We ran r2SCAN+rVV10 on BaBe(OH)4 [P-1] and found that its magnetic moment is 0.00 μB per atom.
When K₂TiOS₂ [Cc] is calculated with DFT (PBE), the formation energy is -1.75 eV per atom.
When LiIn5Se4S4 [F-43m] is calculated with r2SCAN+rVV10, the formation energy is -0.81 eV per atom.
When Bi₂Mn₃O₈F₂ [C2] is calculated with the learned potential PET-OMATPES, at its own relaxed structure and not DFT's, the volume in a learned potential, at its own relaxed structure is 12.69 Å³ per atom, the formation energy in a learned potential, at its own relaxed structures is -1.952 eV per atom and the energy above rivals in a learned potential, at its own relaxed structures is 34 meV per atom.
We ran r2SCAN+U on La₂MnAlO₆ [P2₁/c] (remark: the magnetic order is undecided) and found that its largest atomic moment is 3.33 μB, its magnetisation is 0.40 T and its lead of parallel spins over the best other order is 0.0 meV per magnetic atom.
We ran r2SCAN+U on Mn₃OF₄ [C2/c] and found that its density is 4.15 g/cm³ and its energy above competing phases is 40 meV/atom.
We ran r2SCAN+U+rVV10 on FeWCl₆ [P1] and found that its formation energy is -1.10 eV per atom.
We ran r2SCAN meta-GGA on TiCrB₄ [Pbam] and found that its formation energy is -0.59 eV per atom.
When CuCN [R3m] is calculated with HSE06 hybrid DFT, the volume is 23.0 Å³ per atom.
When SmMgSb [Cmcm] (NSP calculation) is calculated with r2SCAN meta-GGA, the volume is 27.6 Å³ per atom.
When Ga2SnBr8 [C2/m] is calculated with HSE06 hybrid DFT, the calculated band gap is 3.40 eV.
We ran r2SCAN meta-GGA on Li₂ZnO₂ [F4̄3m] and found that its density is 3.72 g/cm³ and its cohesive energy is 3.88 eV/atom.
When CaCO3 [Pnma] is calculated with r2SCAN meta-GGA, the volume is 12.4 Å³ per atom. Experiment gives it a volume of 11.35 Å³/atom (diffraction).
We ran r2SCAN+rVV10 on Na₂MnGe₂Se₆ [I4/mcm] and found that its magnetic moment is 0.00 μB per atom.
When Ca₇Zr₃Sb₂O₁₈ [P2₁/c] is calculated with HSE06 hybrid DFT, the calculated band gap is 5.64 eV.
When Co₂SiO₄ [I4̄2d] is calculated with a study of an altermagnet's splitting in HSE06 (with r2SCAN+U's k-mesh correction), the mean altermagnetic splitting in HSE06 is 0.027 eV.
When Rb₂NaInF₆ [P3̄m1] is calculated with PBE0, the calculated band gap is 8.03 eV.
We ran r2SCAN meta-GGA on ABW-type RbAlSiO₄ and found that its density is 3.16 g/cm³, its energy above competing phases is -49 meV/atom and its cohesive energy is 5.94 eV/atom. When RbAlSiO4 (Pna21) is measured, the density is 3.14 g/cm³.
When LaMg₂PtIn₂ [Cmcm] is calculated with r2SCAN meta-GGA, the magnetic moment is 0.00 μB per atom.
We ran r2SCAN meta-GGA on CsRbNaAs7 [P1] and found that its volume is 35.8 Å³ per atom.
We ran HSE06 hybrid DFT on Na₇LiO₄ [P4̄3m] and found that its calculated band gap is 3.73 eV.
We ran r2SCAN+U on Cr₃TeO₈ [Immm] and found that its largest atomic moment is 2.28 μB, its magnetisation is 0.00 T and its lead of parallel spins over the best other order is -7.4 meV per magnetic atom.
We ran r2SCAN meta-GGA on Sc4OsC4 [Pmmm] and found that its volume is 13.1 Å³ per atom.
When Tl₄V₂O₇ [P3̄m1] is calculated with r2SCAN meta-GGA, the formation energy is -1.87 eV per atom.
We ran DFT (PBEsol) on CoNi3H [Pm-3m] and found that its formation energy is 0.02 eV per atom.
We ran r2SCAN+rVV10 on Tl3Cd2AsI4 [P-4m2] and found that its volume is 35.7 Å³ per atom.
We ran r2SCAN meta-GGA on K₂FeCuSb₂ [P4̄m2] and found that its bulk modulus is 28 GPa.
When Cs₂LaIO₆ [Fm3̄m] is calculated with DFT (PBE), the density is 6.14 g/cm³ and the cohesive energy is 4.13 eV/atom.
When NaCaHoH₆ [P6̄] is calculated with HSE06 hybrid DFT (remark: 4f levels left out), the calculated least direct gap is 4.76 eV.
We ran DFT (PBE) on ZrGa₄ [P4/mmm] (NSP calculation) and found that its volume is 18.1 Å³ per atom.
We ran r2SCAN meta-GGA on CaMnGa [P4/nmm] and found that its formation energy is -0.35 eV per atom.
When CsLu3F10 [P-6m2] is calculated with r2SCAN meta-GGA, the formation energy is -4.20 eV per atom.